formula, symmetry, experiment, theory, cell volume per atom [A^3/atom]
α-silver metavanadate, -, volume = 14.08 Å³/atom (diffraction), r2SCAN+rVV10, 14.7
Br3INb, "C2, monoclinic", -, r2SCAN+rVV10, 31.0
O4SbY, "P2/c, monoclinic", -, HSE06, 12.7
lithium metaarsenate, "Pnma, orthorhombic", LiAsO3 (R-3): volume = 9.48 Å³/atom (diffraction), r2SCANh, 8.9
BCuS2, "C222, orthorhombic", -, PBEsol, 13.8
KO2Tb, "R-3m, rhombohedral", -, r2SCAN, 16.2
BaBeSi, "P63/mmc, hexagonal", -, r2SCAN, 24.4
NaSn2As2, R-3m, volume = 25.55 Å³/atom (diffraction), PBE, 26.8
AgBi2KTe4, "R-3m, rhombohedral", -, r2SCAN+rVV10, 32.6
AlF6Sc, "Fm-3m, cubic", -, HSE06, 13.9
trigonal Cs3Sb2Br9, P-3m1, volume = 37.80 Å³/atom (diffraction), PBE, 40.9
lead(II) fluoride, "P31m, trigonal", PbF2 (Fm-3m): volume = 17.38 Å³/atom (diffraction), HSE06, 16.1